vdW-DF-C09 run on Zn2MgSe2Te in #44 (remark: doubtful: it includes the strain energy of another functional's geometry) finished: enthalpy of formation = -0.67 eV/atom
MACE-MPA-0 (machine-learned potential) run on AgCdPO4 in #82 finished: isotropic shear modulus μ (Hill approximation) = 10.06 GPa, Hill Young's modulus E_H = 28.37 GPa, C11 = 77.94 GPa, C12 = 52.77 GPa, C13 = 49.07 GPa, C33 = 48.28 GPa
LDA run on HfSnO3 in #11 (remark: doubtful: it includes the strain energy of another functional's geometry) finished: enthalpy of formation = -2.95 eV/atom
PBEsol run on MgZr2ScN in #123, +2.4% biaxial strain in the (001) plane finished: wavenumber of the lowest-lying optical phonon at the Brillouin zone centre (negative if imaginary) = 172.7 cm^-1
HSE06 run on Al2InP2Sb in #8 finished: CBM effective mass = 0.19 m_0
r2SCAN+D3(BJ)-ATM run on Cu5Ge in #155, +1.6% biaxial strain in the (0001) plane finished: DOS near E_F (about ±0.2 eV) = 0.293 states/eV per atom, strain energy = 5.171 meV/atom, average in-plane stress (σ_xx + σ_yy)/2 (tensile > 0) = 4.143 GPa
r2SCAN run on Sc4Ba3O9 in #148 finished: directional harmonic mean hole mass ⟨1/m_h*⟩⁻¹ = 1.248 m_0
HSE06 run on NaKCsSb in #164, -4.5% uniaxial strain along [11-20] finished: cell length a = 5.686 Å, lattice constant c = 12.20 Å, density = 3.173 g/cc, avg. NN distance r_NN = 3.452 Å, shortest Cs–neighbor distance in the first coordination shell = 3.831 Å, longest Cs–neighbour distance in the first coordination sphere = 4.575 Å
LDA run on SnYAs2 in #123 (remark: doubtful: the cell and its end members may not have kept one structure) finished: energy of mixing ΔE_mix (reference states: SnAs and YAs, both in space group Fm-3m) = 108.3 meV/atom
LDA run on YSAt in #11 finished: polycrystalline transverse sound velocity = 1.267 km s⁻¹, Debye characteristic temperature from elastic data = 131.3 K
TASK run on SnCs2Cl2I2 in #139, +1.6% biaxial strain in the (100) plane, other dimensions held finished: calculated electronic band gap = 2.55 eV [observed: unstrained SnCs2Cl2I2 (I4/mmm): optical gap = 2.62 eV]
r2SCAN+D3(BJ) run on SrRuTeO6 in P312, at 20 GPa finished: volume = 12.0 A^3/atom
r2SCAN+rVV10 run on PtNiGeO6 in #8 finished: enthalpy of formation = -1.07 eV/atom
PBEsol run on Cu2CaP2 in #164 finished: resistivity ρ at 300 K = 23.9 μΩ-cm
PET-OMat-S (machine-learned potential) run on Zn2Cd2S3Se in #6 finished: wavenumber of the lowest-lying optical phonon at the Brillouin zone centre (negative if imaginary) = 46.07 cm^-1
r2SCAN run on Be3Zn3S5Se in P3m1, +2% biaxial strain in the (0001) plane, other dimensions held finished: wavenumber of the lowest-lying optical phonon at the Brillouin zone centre (negative if imaginary) = 47.82 cm^-1, average high-frequency dielectric constant = 5.274, directionally averaged long-wavelength refractive index = 2.296, optical anisotropy Δn (n_e − n_o) = 0.010